{"compound": "PrScO3", "space_group": "Pnma", "system": "on the r2SCAN structure", "method": "HISS", "remark": "4f levels left out", "calculated band-gap energy [eV]": 6.99, "lab value": "band gap 4.74 eV"}
{"compound": "rock-salt NaF", "space_group": "Fm-3m", "method": "PET-MAD (a learned potential that was trained on r²SCAN), at its own relaxed structure and not DFT's", "average volume per atom [Å3/atom]": 12.1, "lab value": "volume 12.44 Å³/atom (303 K, diffraction)"}
{"compound": "hexagonal CrH", "space_group": "P63/mmc", "method": "LDA", "single-crystal elastic constant C33 [GPa]": 534, "single-crystal elastic constant C44 [GPa]": 216, "single-crystal elastic constant C66 [GPa]": 150}
{"compound": "delafossite palladium cobaltate", "method": "rVV10", "single-crystal elastic constant C33 [GPa]": 498, "single-crystal elastic constant C44 [GPa]": 56.0, "single-crystal elastic constant C66 [GPa]": 92.0}
{"compound": "spinel ZnCr2S4", "space_group": "Fd-3m", "method": "LDA", "spin moment per Cr atom [μB]": 2.40}
{"compound": "chalcopyrite silver aluminum sulfide", "space_group": "I-42d, tetragonal", "system": "r2SCAN-optimized structure", "method": "G₀W₀@r²SCAN, plus r²SCAN's shift by spin-orbit coupling", "calculated E_g (direct) [eV]": 3.43, "lab value": "band gap 3.13 eV (single crystal, room-temperature gap)"}
{"compound": "orthorhombic europium(III) fluoride", "method": "PBE", "average volume per atom [Å3/atom]": 13.2, "lab value": "volume 12.74 Å³/atom (diffraction)"}
{"compound": "SrCu₂O₂", "space_group": "I4₁/amd, tetragonal", "method": "HSEsol", "unit cell dimension a [Å]": 5.407, "c [Å]": 9.728, "lab value": "a = 5.469, c = 9.826 Å (powder)"}
{"compound": "SrIn2As2", "space_group": "P63/mmc", "method": "rev-vdW-DF2", "single-crystal elastic constant C33 [GPa]": 84.4, "single-crystal elastic constant C44 [GPa]": 27.0, "single-crystal elastic constant C66 [GPa]": 30.7}
{"compound": "tetragonal lanthanum oxychloride", "space_group": "P4/nmm, tetragonal", "method": "r2SCAN", "formation energy per atom [eV per atom]": -3.52, "lab value": "formation enthalpy -1011 kJ/mol"}
{"compound": "alpha-BeCl2", "space_group": "Ibam", "method": "HSE06", "average volume per atom [Å3/atom]": 29.4, "lab value": "volume 22.58 Å³/atom (diffraction)"}
{"compound": "cubic perovskite potassium zinc fluoride", "method": "HSEsol", "high-frequency dielectric constant": 2.22, "lab value": "electronic permittivity 2.34 (cubic perovskite)"}